First-principles data

r²SCAN run on MoMg3O6 (No. 146) finished: volume = 10.4 Å³/atom
r²SCAN run on PdMnP (No. 189) (remark: not the ground state) finished: transverse speed of sound in a polycrystal = 2.301 km/s, elastic Debye temperature = 315.4 K
r²SCAN run on Sn3Pb6Si5 (R3m) finished: volume = 31.8 Å³/atom
HISS run on D019 MoCo3 (P63/mmc), -1% uniaxial strain along [1-100] finished: calculated band gap = 0.00 eV
GGA-PBEsol run on CuGe4Se5 (No. 71) finished: density of states within about 0.2 eV of the Fermi level = 0.359 states/eV per atom
r²SCAN+rVV10 run on C4H5BrClN3 (No. 2), biaxially strained by +4.5% in the (001) plane finished: volume = 12.2 Å³/atom; vs measured: unstrained C4H5BrClN3 (P-1): volume = 11.97 Å³/atom (158 K, diffraction)
r²SCAN run on Mo6AlNb (No. 123), biaxially strained by +4.5% in the (001) plane finished: density of states within about 0.2 eV of the Fermi level = 1.044 states/eV per atom, energy relative to the unstrained cell = 64.59 meV/atom, mean in-plane stress, positive in tension = 13.49 GPa
GGA-PBEsol run on FeV2 (No. 139) finished: density of states within about 0.2 eV of the Fermi level = 0.991 states/eV per atom, mean Fermi velocity = 2.912 10⁵ m/s, spin polarisation near the Fermi level = 26.13 %, shear modulus (Hill average) = 85.71 GPa, Young's modulus (Hill average) = 228.8 GPa, elastic constant C11 = 342.5 GPa
PBEsol+DMFT run on C4Cl3CoO4Ge (R3) finished: calculated band gap = 3.15 eV
HSE06 run on rutile SnO2, -0.8% axial strain in the [110] direction finished: volume = 11.9 Å³/atom; vs measured: unstrained SnO2 (P42/mnm): volume = 11.92 Å³/atom (diffraction)
r²SCAN run on La8As4Sb3P (No. 139), +3% axial strain in the [001] direction finished: mean transverse strain = -0.378 %
HISS run on URhAl (P-62m), +0.75% uniaxial strain along [0001] finished: calculated band gap = 0.00 eV; vs measured: unstrained URhAl (P-62m): band gap = 0 eV (a metal, no gap)
BEEF-vdW run on Ag8VTi5 (No. 65) (remark: not the ground state) finished: density of states within about 0.4 eV of the Fermi level = 0.745 states/eV per atom, spin polarisation near the Fermi level = 14.59 %, largest spin moment on one atom = 2.126 μB
r²SCAN+D3(BJ) run on Pb4N2HCl (No. 166) finished: calculated band gap = 0.00 eV
HSE12 run on CSe2 (No. 167) finished: calculated smallest direct gap = 3.670 eV
LDA run on MnCu3Te4 (P-43m) finished: net moment = 0.26 μB/atom